At the HSE level, AgAlSe2 (Fdd2) shows a theoretical VBM–CBM gap of 2.3 eV. As measured, AgAlSe2 (I-42d) has a band gap of 2.5 eV.